V2WCN2 [Pm], on the lattice of Ta2WCN2; PBEsol; calculated energy gap 0.00 eV
WS<sub>2</sub>, isolated sheet, +0.5% in-plane uniaxial strain perpendicular to the shortest lattice vector; PBEsol; E(ε) − E(0) 0.291 meV/atom; uniaxial stress as force per unit width (positive for tension) 0.732 N/m
β-GaSe [P63/mmc], +1% biaxial strain in the (0001) plane; PBE+D3(BJ) (remark: doubtful); static dielectric constant ε<sub>0</sub> 10.5 [expt.: unstrained GaSe (hexagonal, P63/mmc): static permittivity = 10.6 (in the basal plane)]
Sb<sub>2</sub>Te<sub>3</sub> [R-3m, #166], under 3 GPa; PBE+D3(BJ); unit cell dimension a 4.196 Å; cell parameter along the c axis 29.18 Å; mass per unit volume 7.014 g cm⁻³; average distance from each atom to its closest neighbor 2.998 Å; minimum distance from Sb to its nearest neighbors 2.972 Å; longest Sb–neighbour distance in the first coordination sphere 3.102 Å [expt.: Sb2Te3 (rhombohedral tetradymite, R-3m) at ambient pressure: a = 4.256, c = 30.363 Å (300 K, hexagonal setting, powder XRD); Sb2Te3 (trigonal, R-3m) at ambient pressure: density = 6.47 g/cm³]
Fe<sub>6</sub>CuSn<sub>4</sub> [R-3m, #166]; r²SCAN; net magnetic moment μ 1.30 μB/atom
ordered W<sub>0.5</sub>Mo<sub>0.5</sub>Te<sub>2</sub> [C2/m, #12]; rev-vdW-DF2; minimum distance from Mo to its nearest neighbors 2.732 Å; longest Mo–neighbour distance in the first coordination sphere 2.734 Å
Ag<sub>2</sub>Mg<sub>2</sub>CS [P4mm, #99]; PET-MAD-S 1.6 (machine-learned potential) (remark: without LO-TO splitting); highest optical phonon frequency at Γ 555 cm⁻¹
Pt [Fm-3m, #225], -0.8% equibiaxial strain in (001); PET-OMAD-S (machine-learned potential); V/N 15.0 Å^3/atom [expt.: unstrained Pt (Fm-3m): volume = 15.08 Å³/atom (diffraction)]